TlCuBeSe2 (space group Cmme) was studied in HSE06, where its calculated band gap equals 1.6 eV.

Within HSE06, Zn4B6O13 (space group I-43m) is found to have a calculated band gap of 5.5 eV. Experiment gives it a band gap of 5.82 eV (powder, absorption spectroscopy).

Within r²SCAN, Mg3Rh8In4Sn3 (space group Cmmm) is found to have a calculated band gap of 0.0 eV.

sodium aluminum bromide (Na<sub>3</sub>AlBr<sub>6</sub>) (space group C2, no. 5) was studied in r2SCAN+rVV10, where its calculated band gap equals 4.2 eV.